formula & space group & system & theory & mean atomic volume [Å3/atom] & experimental value \\
\hline
orthorhombic NiGe & - & - & MACE-MPA-0 (machine-learned potential) & 13.7 & volume 13.40 Å³/atom (diffraction) \\
monoclinic Ga$_{4}$P$_{3}$As & No. 8 & - & DFT (PBEsol) & 20.7 & - \\
CrTiHfN3 & P3m1 & +2.4% uniaxial strain along [0001] & DFT (PBEsol) & 9.8 & - \\
hexagonal CrSi$_{2}$ & - & - & MACE-MPA-0 (machine-learned potential) & 11.9 & volume 12.02 Å³/atom (diffraction) \\